Calculated properties

Within LDA, a two-dimensional (2D) nanosheet of HfS2 (two monolayers in the same orientation, sulfur above hafnium) is found to have a valence band maximum below the vacuum level of 6.37 eV.
TaWMo2As4 (space group Pmm2) was studied in PBE, where its average DOS within approximately ±0.4 eV of the Fermi level equals 0.514 states/eV per atom.
ScAlN2 (space group P3m1, trigonal) was studied in PET-OMAD-S (machine-learned potential), where its atomic volume equals 12.3 Å³ per atom.
In4P2SbAs (space group P-4m2, tetragonal) (m/n superlattice, m = 1, n = 1) was studied in GFN1-xTB (tight binding), where its atomic volume equals 28.7 Å³ per atom.
orthorhombic SiS2 was studied in PBE+D3(BJ), where its static dielectric constant κ equals 5.5.
Within SCAN, TaVNb2N4 (space group Pmm2, orthorhombic) (m/n superlattice, m = 1, n = 1) (remark: doubtful: it includes the strain energy of another functional's geometry) is found to have an E_f of -1.23 eV atom⁻¹.
MgSc2O4 (space group I4/mmm, tetragonal) was studied in r2SCAN, where its orientationally averaged effective hole mass (harmonic average) equals 1.080 mₑ.
Within LDA, InBN2 (space group P3m1, trigonal) is found to have a me* of 0.18 mₑ.
Within PBE, MgZnCd2O4 (space group P-4m2, tetragonal) (m/n superlattice, m = 1, n = 1) (remark: doubtful: it includes the strain energy of another functional's geometry) is found to have an E_f of -1.48 eV atom⁻¹.
BaSrTi2O6 (space group Pmma, orthorhombic) (m/n superlattice, m = 2, n = 2) was studied in GLLB-SC, where its me* equals 0.76 mₑ.
HfZrAlAsTe2 (space group Pmm2, orthorhombic) (m/n superlattice, m = 1, n = 1) was studied in PBEsol, where its average DOS within approximately ±0.4 eV of the Fermi level equals 0.224 states/eV per atom.
Experimentally, YTaO4 (P2/c) has a volume of 12.25 Å³/atom (diffraction). YTaO4 (space group P21, monoclinic) was studied in MACE-MPA-0 (machine-learned potential), where its atomic volume equals 12.3 Å³ per atom.
InGaAl2P4 (space group P-4m2, tetragonal) (m/n superlattice, m = 1, n = 1) was studied in revPBE, where its orientationally averaged effective hole mass (harmonic average) equals 0.267 mₑ.
Within PBE+rVV10L, Ca2TeSe (space group P4/mmm, tetragonal) (m/n superlattice, m = 1, n = 1) is found to have a calculated Eg of 1.65 eV.
Within HSE06, a two-dimensional (2D) nanosheet of MoTe2 (two monolayers stacked with a 180° twist, tellurium over hollow sites) is found to have a valence band maximum below the vacuum level of 5.22 eV.
Within HSE03, LiBiSn2O6 (space group R3) is found to have a calculated Eg of 3.08 eV.
Within PBE+D3(BJ), a two-dimensional (2D) nanosheet of InGaSeTe is found to have a calculated Eg of 1.74 eV.
Co4NiCu3 (space group P2, monoclinic) was studied in r2SCAN, where its magnetic moment equals 1.02 μB/atom.
Within PET-OMat-S (machine-learned potential), TaWN (space group R3m, rhombohedral) (m/n superlattice, m = 1, n = 1) is found to have a B0 of 277 GPa.
Within SCAN, ZrSnSe2S2 (space group Cmmm, orthorhombic) (m/n superlattice, m = 1, n = 1) (remark: doubtful: it includes the strain energy of another functional's geometry) is found to have an E_f of -0.89 eV atom⁻¹.
Fe4MnPtPd2 (space group Pmmm, orthorhombic) (m/n superlattice, m = 1, n = 1) was studied in revPBE, where its magnetic moment equals 1.91 μB/atom.
Within PBEsol, TiWV2O8 (space group P2) (1 + 1 superlattice) is found to have a magnetic moment of 0.33 μB/atom.
Within PBE+D3(BJ), WMoSe2S2 (space group P-6m2, hexagonal) (m/n superlattice, m = 2, n = 2) (remark: doubtful) is found to have a static dielectric constant κ of 13.5.
Within PBE, SnGeS2 (space group Cm) is found to have a length of lattice vector a of 7.184 Å, a lattice constant b of 3.954 Å, a c lattice constant of 6.871 Å, a crystal density of 4.585 g/cc, a mean NN distance of 2.612 Å and a lattice parameter β (conventional cell) of 108.6 °.